First-principles data

We ran DFT-r2SCAN on zinc aluminum sulfide (Zn2Al2S5) (space group C2) and found that its V/N is 20.7 A^3/atom.
When tin telluride (Sn2Te3) (space group R-3m) is calculated with DFT-HSE06, the V/N is 32.1 A^3/atom.
We ran r2SCAN+rVV10 on hafnium telluride (Hf3Te2) (space group I4/mmm) and found that its V/N is 24.8 A^3/atom.
When intermetallic Zr2Pd3Cd (space group P4mm) is calculated with DFT-r2SCAN, the V/N is 18.1 A^3/atom.
When K2Ba2O3 (space group R-3m) is calculated with DFT-r2SCAN, the V/N is 21.4 A^3/atom.
When sodium rhodium antimonide (NaRh6Sb4) (space group P-6m2) is calculated with r2SCAN+rVV10, the V/N is 17.7 A^3/atom.
We ran r2SCAN+rVV10 on ordered Cd0.8Zn0.2Te (space group I-4) and found that its V/N is 33.2 A^3/atom.
When calcium platinum germanide (Ca2PtGe3) (space group P6/mmm) is calculated with DFT-r2SCAN, the V/N is 21.8 A^3/atom. In the lab, it shows a volume of 21.75 Å³/atom (diffraction).